- Co4C2AsCl in P-6m2, at 8 GPa: PET-OMat-S (machine-learned potential) volume 10.5 Å³/atom
- Br2 Cu1 H1 Na1 in Pmmm, under an applied pressure of 5 GPa: vdW-DF volume 18.2 Å³/atom
- YSc2InN4 in I-4m2, -1% uniaxial strain along [001]: LDA volume 12.0 Å³/atom
- Hf1 N6 Ti2 V3 in C2/m, uniaxial [001] strain of -1%: PET-OMAD-S (machine-learned potential) volume 9.2 Å³/atom
- Co3Pt2Ni3 in P4mm: EAM (force field) volume 11.6 Å³/atom
- SrTiO3 in Amm2, at 4.5 GPa: PBE volume 11.9 Å³/atom [experiment: SrTiO3 (Pm-3m) at ambient pressure: volume 11.91 Å³/atom (diffraction)]
- As5 Cu3 Ni1 Sb3 in Pm: PBE volume 19.8 Å³/atom
- Al1 Ga1 N2 in P3m1: MACE-MPA-0 (machine-learned potential) volume 11.2 Å³/atom
- Ni1 Ta2 in Fm$\bar{3}$m, uniaxial [001] strain of +1.6%: PBE+rVV10L volume 17.5 Å³/atom [experiment: unstrained Ni1 Ta2 (I4/mcm): volume 15.55 Å³/atom (diffraction)]
- Ge1 Ni6 Si5 in Pmm2, ε$_{biax}$ = -1.2% in the (001) plane: GFN1-xTB (tight binding) (remark: doubtful: it relaxed to a cell whose proportions differ from the given one's by over 8%) volume 13.1 Å³/atom
- Cd2 Hg1 Mg1 Te4 in Cm, uniaxial [001] strain of +1.2%: PBEsol volume 34.0 Å³/atom
- Y2CaSe4 in Fd-3m: r²SCAN volume 30.7 Å³/atom